Simulation summary

When hexagonal CuAuBa2As2 (No. 187) (under 4 GPa pressure) is calculated with r²SCAN, the cell parameter a is 4.405 Å, the c lattice constant is 8.882 Å, the density is 7.621 g cm⁻³, the nearest-neighbor distance averaged over all atoms is 2.815 Å, the minimum distance from Ba to its nearest neighbors is 3.357 Å and the first-shell Ba bond distance (max.) is 3.395 Å.
We ran r²SCAN on cubic SnAgRhTi (No. 216) and found that its cell parameter a is 6.447 Å, its density is 9.354 g cm⁻³ and its nearest-neighbor distance averaged over all atoms is 2.792 Å.
We ran r²SCAN on tetragonal Cu5Ni3 (No. 99) (ε_[110] = +1%, uniaxial) and found that its cell parameter a is 3.546 Å, its c lattice constant is 7.042 Å, its density is 9.263 g cm⁻³, its nearest-neighbor distance averaged over all atoms is 2.476 Å, its minimum distance from Ni to its nearest neighbors is 2.456 Å and its first-shell Ni bond distance (max.) is 2.519 Å.
When tetragonal MoZr2Mg (No. 123) (ε_[001] = +1.5%, uniaxial) is calculated with r²SCAN, the cell parameter a is 3.427 Å, the c lattice constant is 7.071 Å, the density is 6.052 g cm⁻³, the nearest-neighbor distance averaged over all atoms is 2.937 Å, the minimum distance from Mo to its nearest neighbors is 2.868 Å and the first-shell Mo bond distance (max.) is 2.868 Å.
When RhCo4Ga5 (P4/mmm) (+1% uniaxial strain along [001]) is calculated with GGA-PBEsol, the cell parameter a is 2.876 Å, the c lattice constant is 14.37 Å, the density is 9.602 g cm⁻³, the nearest-neighbor distance averaged over all atoms is 2.477 Å, the minimum distance from Ga to its nearest neighbors is 2.461 Å and the first-shell Ga bond distance (max.) is 3.161 Å.
We ran GGA-PBEsol on Pd9Ni2Au (P4/mmm) and found that its cell parameter a is 3.844 Å, its c lattice constant is 11.47 Å, its density is 12.46 g cm⁻³ and its nearest-neighbor distance averaged over all atoms is 2.678 Å.
We ran r²SCAN on tetragonal Cu3CoTi4 (No. 107) ((001) in-plane biaxial strain of +1.6%) and found that its cell parameter a is 4.379 Å, its c lattice constant is 11.68 Å, its density is 6.542 g cm⁻³, its nearest-neighbor distance averaged over all atoms is 2.541 Å, its minimum distance from Co to its nearest neighbors is 2.515 Å and its first-shell Co bond distance (max.) is 3.101 Å.
We ran r²SCAN on tetragonal GaInCa2N2 (No. 99) and found that its cell parameter a is 3.619 Å, its c lattice constant is 7.849 Å, its density is 4.729 g cm⁻³ and its nearest-neighbor distance averaged over all atoms is 2.104 Å.
We ran HSE on monoclinic Sn3Zn4SiP8 (No. 5) ((001) in-plane biaxial strain of +2.4%) and found that its cell parameter a is 8.105 Å, its b lattice parameter is 11.39 Å, its c lattice constant is 7.822 Å, its density is 4.110 g cm⁻³, its nearest-neighbor distance averaged over all atoms is 2.387 Å and its minimum distance from Sn to its nearest neighbors is 2.500 Å.
When trigonal In2PAs (No. 156) is calculated with r²SCAN, the cell parameter a is 4.238 Å, the c lattice constant is 6.965 Å, the density is 5.143 g cm⁻³, the nearest-neighbor distance averaged over all atoms is 2.583 Å and the shortest interatomic distance involving In is 2.566 Å.
We ran HSE on CuCNS (P63mc) (-4.5% uniaxial strain along [11-20]) and found that its cell parameter a is 3.916 Å, its c lattice constant is 10.97 Å, its density is 2.875 g cm⁻³, its nearest-neighbor distance averaged over all atoms is 1.475 Å, its minimum distance from C to its nearest neighbors is 1.161 Å and its first-shell C bond distance (max.) is 1.161 Å. Experimentally, unstrained CuCNS (P63mc) has a = 3.85, c = 10.938 Å. Experimentally, unstrained CuCNS (phase not stated) has a density of 2.846 g/cm³.
When CH3GeNO (Pnma) (at 4 GPa) is calculated with HSE06+D3, the cell parameter a is 7.501 Å, the b lattice parameter is 5.986 Å, the c lattice constant is 6.521 Å, the density is 2.669 g cm⁻³, the nearest-neighbor distance averaged over all atoms is 1.367 Å and the minimum distance from Ge to its nearest neighbors is 1.503 Å. In experiments on CH3GeNO (Pnma), a = 8.01, b = 6.67, c = 6.97 Å (single crystal, 178 K, single-crystal X-ray diffraction, on the paper's own axes).
When trigonal InSbSSe2 (No. 156) (ε_[11-20] = +1%, uniaxial) is calculated with r2SCAN+D3(BJ), the cell parameter a is 3.941 Å, the c lattice constant is 9.374 Å, the density is 5.577 g cm⁻³, the nearest-neighbor distance averaged over all atoms is 2.708 Å, the minimum distance from Sb to its nearest neighbors is 2.738 Å and the first-shell Sb bond distance (max.) is 2.914 Å.
We ran HSE on PbNiC2O6 (R-3m) and found that its cell parameter a is 4.950 Å, its c lattice constant is 16.50 Å, its density is 5.492 g cm⁻³, its nearest-neighbor distance averaged over all atoms is 1.516 Å, its minimum distance from C to its nearest neighbors is 1.281 Å and its first-shell C bond distance (max.) is 1.281 Å.
When trigonal LuCaLiF6 (No. 143) is calculated with r²SCAN, the cell parameter a is 5.709 Å, the c lattice constant is 3.556 Å, the density is 5.559 g cm⁻³, the nearest-neighbor distance averaged over all atoms is 2.166 Å, the minimum distance from Li to its nearest neighbors is 2.098 Å and the first-shell Li bond distance (max.) is 2.191 Å.
We ran HSE on trigonal B6NP4As (No. 156) (under 10 GPa pressure) and found that its cell parameter a is 3.074 Å, its c lattice constant is 15.28 Å, its density is 3.687 g cm⁻³, its nearest-neighbor distance averaged over all atoms is 1.844 Å, its minimum distance from N to its nearest neighbors is 1.582 Å and its first-shell N bond distance (max.) is 1.582 Å.
When orthorhombic Rb2Cs2TeSe (No. 74) is calculated with GGA-PBEsol, the cell parameter a is 8.377 Å, the b lattice parameter is 8.387 Å, the c lattice constant is 16.69 Å, the density is 3.644 g cm⁻³ and the nearest-neighbor distance averaged over all atoms is 3.562 Å.
When trigonal Zr27O49 (No. 156) is calculated with r²SCAN, the cell parameter a is 3.579 Å, the c lattice constant is 79.58 Å, the density is 6.108 g cm⁻³, the nearest-neighbor distance averaged over all atoms is 2.177 Å, the minimum distance from O to its nearest neighbors is 2.081 Å and the first-shell O bond distance (max.) is 2.599 Å.
When Ti4MnCu (P4/mmm) is calculated with GGA-PBEsol, the cell parameter a is 2.949 Å, the c lattice constant is 9.942 Å, the density is 5.954 g cm⁻³ and the nearest-neighbor distance averaged over all atoms is 2.603 Å.
When triclinic NbZnLaBaO6 (No. 1) is calculated with GGA-PBEsol, the cell parameter a is 5.664 Å, the b lattice parameter is 5.665 Å, the c lattice constant is 5.687 Å, the density is 6.756 g cm⁻³ and the nearest-neighbor distance averaged over all atoms is 2.099 Å.
We ran r2SCAN+rVV10 on trigonal Zr2Hf2SSe7 (No. 156) ((0001) in-plane biaxial strain of -1.5%) and found that its cell parameter a is 3.698 Å, its c lattice constant is 24.81 Å, its density is 6.355 g cm⁻³, its nearest-neighbor distance averaged over all atoms is 2.646 Å, its minimum distance from Hf to its nearest neighbors is 2.541 Å and its first-shell Hf bond distance (max.) is 2.668 Å.
When triclinic C10H6Se2 (No. 2) ((001) in-plane biaxial strain of +2%) is calculated with HSE06+D3, the cell parameter a is 5.860 Å, the b lattice parameter is 8.096 Å, the c lattice constant is 9.868 Å, the density is 2.080 g cm⁻³, the nearest-neighbor distance averaged over all atoms is 1.238 Å and the minimum distance from C to its nearest neighbors is 1.079 Å.
We ran r²SCAN on IrNi (I41/amd) and found that its cell parameter a is 3.633 Å, its c lattice constant is 7.496 Å, its density is 16.84 g cm⁻³ and its nearest-neighbor distance averaged over all atoms is 2.569 Å.
When TiCo5Al4 (P4/mmm) (+1% uniaxial strain along [110]) is calculated with GGA-PBEsol, the cell parameter a is 2.890 Å, the c lattice constant is 14.01 Å, the density is 6.393 g cm⁻³, the nearest-neighbor distance averaged over all atoms is 2.460 Å, the minimum distance from Al to its nearest neighbors is 2.451 Å and the first-shell Al bond distance (max.) is 2.890 Å.